compound & space group & case & functional & volume [Å³/atom] & experimental value \\
\hline
Hf6CrMn3Ga2N2 & Imma, no. 74 & - & r²SCAN & 15.3 & - \\
Mn2NiCu & I4/mmm, no. 139 & - & OFR2 & 11.6 & - \\
Sb14B19N19Te14S7 & P3, no. 143 & - & r2SCAN+rVV10 & 19.8 & - \\
Ti4FeC3 & Pmma, no. 51 & ISPIN = 1 & r²SCAN & 11.3 & - \\
ScPd2Al & Pnma, no. 62 & - & r²SCAN & 16.8 & - \\
CuTiS2 & Fdd2, no. 43 & - & r2SCAN+rVV10 & 16.2 & - \\
Sb2O5 & C2/c, no. 15 & - & r2SCANh & 11.4 & volume = 11.37 Å³/atom (diffraction) \\
Cu2Al2O5 & P2/c & - & r²SCAN & 10.9 & - \\
ZnTe & Im-3, no. 204 & - & r2SCAN+rVV10 & 76.9 & ZnTe (F-43m): volume = 28.22 Å³/atom (diffraction) \\
CaIrO3F & P6_3/mmc, no. 194 & - & r²SCAN & 15.4 & - \\
RuTaO5 & P2_1/c, no. 14 & - & r2SCAN+rVV10 & 11.4 & - \\
Ba2GaSe3 & C2/m, no. 12 & - & r²SCAN & 34.7 & - \\